Simulation summary

* B2CSe [I-42d]: DFT-PBEsol mean atomic volume 10 Å³/atom
* rutile-type iridium oxide: PET-OMat-S (machine-learned potential) mean atomic volume 11 Å³/atom [experimental value: volume = 10.68 Å³/atom (diffraction)]
* Pb3Zn2S5 [C2/m]: DFT-HSE06 mean atomic volume 26 Å³/atom
* Al2Ga4NP3As2 [Pm]: DFT-PBEsol mean atomic volume 19 Å³/atom
* Ba6MgPbO2 [Fm-3m]: r²SCAN+D3(BJ) mean atomic volume 33 Å³/atom
* La3CoAl3Si2 [P-62m]: DFT-PBEsol mean atomic volume 21 Å³/atom
* TaMo2W6 [Imm2]: EAM (force field) mean atomic volume 16 Å³/atom
* Co4Pt4NiRh5 [Pm]: SevenNet-l3i5 (machine-learned potential) mean atomic volume 14 Å³/atom
* CaYAl2Si2 [C2/m]: DFT-HSE06 mean atomic volume 21 Å³/atom
* Rh5Pd [P4/mmm]: DFT-r2SCAN mean atomic volume 14 Å³/atom
* Cs2SnBr3ClI2 [Fmm2]: DFT-r2SCAN mean atomic volume 39 Å³/atom
* SrTeF6 [C2/m]: DFT-PBEsol mean atomic volume 22 Å³/atom
* CsLiTeCl6 [P312]: SevenNet-l3i5+D3(BJ) (machine-learned potential) mean atomic volume 32 Å³/atom
* Ta3Au2 [I4/mmm]: vdW-DF3-opt1 mean atomic volume 17 Å³/atom
* CsKZnSn [Ama2]: DFT-r2SCAN mean atomic volume 40 Å³/atom
* Mn9Si2Ge [P-3m1]: DFT-PBEsol mean atomic volume 11 Å³/atom
* Sb3AsAg4Se8 [R-3m]: r²SCAN+D3(BJ) mean atomic volume 23 Å³/atom
* Ge3As2P [C2/m]: MACE-MPA-0+D3(BJ) (machine-learned potential) mean atomic volume 22 Å³/atom
* Ti2PdSiGe [Pmc21]: PET-OMAD-S (machine-learned potential) mean atomic volume 15 Å³/atom
* SrAs2O6 [P63/mcm]: DFT-HSE06 mean atomic volume 12 Å³/atom
* MgCd3Ti4N8 [P1]: DFT-r2SCAN mean atomic volume 14 Å³/atom
* Zn4Ga6AlIn5 [C2/m]: DFT-PBEsol mean atomic volume 19 Å³/atom
* Tl4ZrTe4 [C2/m]: DFT-r2SCAN mean atomic volume 35 Å³/atom
* MgCdZn2Te4 [Fmm2]: SG4 mean atomic volume 31 Å³/atom